GaAl$_{3}$AsSb$_{3}$ in R3m / DFT-PBE / lowest optical-branch frequency at the BZ center (negative for an imaginary mode): 41.83 cm^-1
beta-SrSi2 in I41/amd / PBE+D3 (remark: doubtful: it includes the strain energy of another functional's geometry) / E$_{f}$: -0.4 eV/atom; vs measured: formation enthalpy = -120.9 kJ/mol (298 K, Knudsen effusion mass spectrometry and weight loss)